First-principles data

At the r2SCAN level, NiZn5Se8 [F-43m] shows a formation enthalpy of -0.34 eV per atom.

According to PBEsol, NiPdMn2Sb2 [R3m] has a lattice parameter a of 4.210 angstrom, a cell parameter along the c axis of 20.82 angstrom, a crystal density of 8.085 g/cm³, a mean nearest-neighbour distance of 2.534 angstrom, a shortest Pd–neighbor distance in the first coordination shell of 2.607 angstrom and a longest Pd bond length in the first coordination shell of 2.681 angstrom.

At the PBEsol level, E-phase NiTiSi shows a mean atomic volume of 12.8 Å3/atom. In the lab, it shows a volume of 13.19 Å³/atom (diffraction).

According to PBEsol, Os2SrO6 [P6_3/mcm] has a mean atomic volume of 14.0 Å3/atom.

According to PBEsol, AuScTe2 [R-3m] has a formation enthalpy of -0.55 eV per atom.

According to HSE06, GaScZn4O7 [P6_3/mmc] has a theoretical VBM–CBM gap of 3.20 eV.

According to r2SCAN, NaCdI3 [R-3] (+1% biaxial strain in the (0001) plane) has a hole eff. mass (directional harmonic avg.) of 1.138 m₀.

At the r2SCAN level, dicobalt boride [I4/mcm] ((001) in-plane biaxial strain of +2.4%) shows a theoretical VBM–CBM gap of 0.00 eV. In experiments on unstrained Co2B (I4/mcm), the band gap is 0 eV (a metal, no gap).

According to optPBE-vdW, AlCr3Y2 [R-3m] has a DOS near E_F (about ±0.4 eV) of 1.401 states/eV per atom.

At the PBEsol level, In3Ag3Y2Gd [Amm2] shows a longest In bond length in the first coordination shell of 3.433 angstrom.

According to PET-OMat-S (machine-learned potential), Pt3MoSi5 [P3m1] has a bulk modulus of 151 GPa.

According to LDA, P4SO6 [P21/c] has a theoretical VBM–CBM gap of 3.25 eV.

At the HSE06 level, MgCaGe [P-62m] shows a theoretical VBM–CBM gap of 0.32 eV.

At the HSEsol level, Ag3TlGa2Se6 [I-4] shows a theoretical minimum direct band gap of 0.810 eV.

According to r2SCAN, lutetium tantalate [Cmc2_1] (uniaxial [001] strain of +2%) has an average electron effective mass of 1.59 m₀.

At the evGW0@r2SCAN level, Hf3ZrO8 [Amm2] shows a theoretical minimum direct band gap of 6.524 eV.

According to r2SCAN, AuRuMn2Sb2 [P-4m2] (uniaxial [110] strain of +1%) has a DOS near E_F (about ±0.2 eV) of 0.530 states/eV per atom, a spin polarization around the Fermi energy of 17.91 %, a highest spin magnetic moment among all atomic sites of 4.060 μB, a strain-induced change in total energy of 0.366 meV atom⁻¹ and a uniaxial stress (tension positive) of 0.602 GPa.

According to rev-vdW-DF2, V3HfS5Te3 [P3m1] has a net spin moment of 0.17 μ_B/atom.

At the HSE06 level, NbTlBa2O6 [R-3] (uniaxial [0001] strain of +0.8%) shows a theoretical minimum direct band gap of 3.938 eV, a strain-induced change in total energy of 0.496 meV atom⁻¹ and a uniaxial stress (tension positive) of 1.335 GPa.

According to LDA, Al2Cu6Ni3Ir [P3m1] has a DOS near E_F (about ±0.4 eV) of 0.541 states/eV per atom.

At the r2SCAN level, GaZnRuIr [F-43m] ((110) in-plane biaxial strain of +1%) shows a crystal density of 12.96 g/cm³, a mean nearest-neighbour distance of 2.596 angstrom, a shortest Ga–neighbor distance in the first coordination shell of 2.594 angstrom, a longest Ga bond length in the first coordination shell of 2.631 angstrom and a (110) out-of-plane strain of -0.833 %.

According to HSE06, Mo3Zn [Pm-3n] has a theoretical VBM–CBM gap of 0.00 eV.

At the r2SCAN+rVV10 level, Ni9PtFe2 [P4/mmm] shows a net spin moment of 1.06 μ_B/atom.

According to PET-OMat-S (machine-learned potential), AlCu [R-3m] has an energy relative to the Cmcm phase of 43.96 meV atom⁻¹.

According to HSE06, ordered K0.5Na0.5Sr0.5Ca0.5Br3 [R3] has a mean atomic volume of 35.5 Å3/atom.

At the LDA level, xenon [P6_3/mmc] ((0001) in-plane biaxial strain of -3.6%) shows a theoretical minimum direct band gap of 5.781 eV. As measured, unstrained Xe (solid, Fm-3m) has a band gap of 9.3 eV (55 K).

According to PBEsol, zinc(II) selenide [P6_3mc] (uniaxial [11-20] strain of -2.4%) has a lowest optical phonon frequency at Γ (imaginary shown as negative) of 20.31 cm^-1.

At the r2SCAN level, CaPbSn2O6 [Fm-3m] shows a mean atomic volume of 13.3 Å3/atom.

At the PBEsol level, PbBe3S4 [P-43m] shows an average electron effective mass of 0.66 m₀.

At the rigid-ion Morse (force field) level, NiGeO3 [R32] (R32-type order, 88% pairs of dissimilar atoms) (remark: not the ground state) shows a mean atomic volume of 9.6 Å3/atom.

According to PBEsol, GaCrB2O6 [R-3] has an elastic stiffness constant C44 of 100.3 GPa, a highest spin magnetic moment among all atomic sites of 2.804 μB, a MAE per atom (> 0 for easy axis) of -0.007 meV atom⁻¹, a MAE density (easy axis if positive) of -0.132 MJ/m³, an orbital part of the moment on the most strongly magnetic element of -0.031 μB and a ν_VRH of 0.268.

According to r2SCAN, ordered Cd0.25Zn0.75S [P-4m2] has a formation enthalpy of -0.92 eV per atom.